Calculated properties

## Mn3Co5Pd2 [P3m1]
GGA-PBEsol results
formation energy: 0.12 eV per atom

## Ge2 Ni2 Np1 [No. 139]
r²SCAN results
remark: not the ground state
density of states within about 0.2 eV of the Fermi level: 1.151 states/eV per atom
spin polarisation near the Fermi level: 18.36 %
largest spin moment on one atom: 3.567 μB

## Cr1 In1 Pt2 [No. 123]
SCAN results
magnetic moment: 0.00 μB per atom

## Ag1 In3 Ni8 [No. 160], +0.5% biaxial strain in the (10-10) plane
r²SCAN results
density of states within about 0.4 eV of the Fermi level: 1.045 states/eV per atom
energy relative to the unstrained cell: 0.355 meV/atom
mean in-plane stress, positive in tension: 0.939 GPa

## Sb3Ga2P2As3 [Cm]
SevenNet-0 (machine-learned potential) results
remark: doubtful: it relaxed to a cell whose proportions differ from the given one's by over 8%; without LO-TO splitting
highest zone-center phonon: 321 cm⁻¹

## Y2Zr2S7 [C2/m]
SCAN0 results
calculated smallest direct gap: 3.467 eV

## In2 Rh1 [No. 225]
OFR2 results
calculated band gap: 0.00 eV

## Ag2 B2 S2 Se1 Te1 [No. 5]
HSE results
calculated smallest direct gap: 2.290 eV

## C3Te8 [P-1], at 1 GPa
HISS+SOC results
calculated smallest direct gap: 0.954 eV

## LiBi4Nb3O14 [C2/c]
CAM-B3LYP results
calculated band gap: 6.89 eV
expt.: band gap = 3.0 eV

## Ir3 Pt4 [No. 44], on the lattice of Ir3Co4
GGA-PBEsol results
density of states within about 0.2 eV of the Fermi level: 1.008 states/eV per atom

## Ac1 Fe1 H6 Na1 [No. 156]
PET-OMat-S (machine-learned potential) results
volume: 10.5 Å³ per atom

## Mn3FeCo2Ni6 [Pmm2], +1% biaxial strain in the (001) plane
MEAM (force field) results
volume: 11.5 Å³ per atom

## rock-salt barium oxide [No. 225]
sX-LDA results
calculated smallest direct gap: 2.816 eV
hole mass (harmonic mean over directions): 0.900 m_e
expt.: smallest direct gap = 3.98 eV (NaCl type, single crystal, 2 K, direct gap at X point)

## Ag1 Al2 Cu1 S2 Te2 [No. 5], P1 order with 50% unlike pairs
OFR2 results
electron effective mass: 0.19 electron masses

## Ag3 Bi1 Se4 [No. 121], +2.4% biaxial strain in the (001) plane
r²SCAN results
density of states within about 0.2 eV of the Fermi level: 0.529 states/eV per atom
energy relative to the unstrained cell: 2.634 meV/atom
mean in-plane stress, positive in tension: 0.592 GPa

## Ag2 B1 Pd6 [No. 225]
WC results
formation energy: -0.16 eV per atom

## Ag2 B1 [No. 194]
GGA-PBEsol results
formation energy: 0.70 eV per atom

## LiVSe2 [R3m]
PET-OMAD-S (machine-learned potential) results
shear modulus (Hill average): 45.61 GPa
Young's modulus (Hill average): 112.0 GPa
elastic constant C11: 150.0 GPa
elastic constant C12: 42.88 GPa
elastic constant C13: 30.22 GPa
elastic constant C33: 117.0 GPa

## A15 V3Si [Pm-3n], +1% uniaxial strain along [110], other dimensions held
r²SCAN results
mean distance to the nearest neighbour: 2.411 Å
shortest distance from Si to its first shell of neighbours: 2.623 Å
longest distance from Si to its first shell of neighbours: 2.628 Å

## ordered In₀.₈Ga₀.₂As [No. 82]
r²SCAN results
lattice constant a: 9.513 Å
lattice constant c: 6.022 Å
density: 5.506 g/cm³
mean distance to the nearest neighbour: 2.552 Å

## sulfur dioxide (SO₂) [No. 41], at 3 GPa
HSE06+D3 results
electron effective mass: 1.85 electron masses

## Cr3 Fe5 [No. 65], +2% biaxial strain in the (001) plane
MEAM (force field) results
energy relative to the unstrained cell: 2.819 meV/atom
mean in-plane stress, positive in tension: 1.641 GPa

## In1 Pd3 [No. 221], +1.6% uniaxial strain along [111]
vdW-DF3-opt1 results
density of states within about 0.2 eV of the Fermi level: 0.828 states/eV per atom
mean Fermi velocity: 3.495 10⁵ m/s
energy relative to the unstrained cell: 2.235 meV/atom
uniaxial stress, positive in tension: 2.883 GPa

## hexagonal diamond silicon [No. 194], -3.6% biaxial strain in the (11-20) plane
SCC-DFTB (tight binding) results
volume: 19.4 Å³ per atom
expt.: unstrained Si (Fd-3m): volume = 20.02 Å³/atom (298 K, diffraction)

## Cu1 Mo1 Nb2 [No. 123]
GGA-PBEsol results
density of states within about 0.2 eV of the Fermi level: 0.805 states/eV per atom
mean Fermi velocity: 3.619 10⁵ m/s

## Ho1 Na1 O2 [No. 12], P2/m order with 50% unlike pairs
HSE results
magnetic moment: 1.00 μB per atom

## YRu [R-3m]
HSE results
remark: without LO-TO splitting
highest zone-center phonon: 181 cm⁻¹

## Cd3 Pb1 S3 Se1 [No. 160]
N12 results
electron effective mass: 0.28 electron masses

## CaPdP [P63/mmc], -2% biaxial strain in the (10-10) plane
PET-OMat-S (machine-learned potential) results
volume: 20.0 Å³ per atom

## Cr1 O8 Rb1 S2 [No. 147]
HSE results
remark: doubtful
electron effective mass: 6.44 electron masses

## CaFe4Sb12 [Im-3], no spin
WC results
density of states within about 0.4 eV of the Fermi level: 0.942 states/eV per atom